YbAuCd (Pnma): theory against experiment

Volume: expt.: 23.12 Å³/atom (diffraction) | calculated: DFT (r2SCAN) 22.85 Å³/atom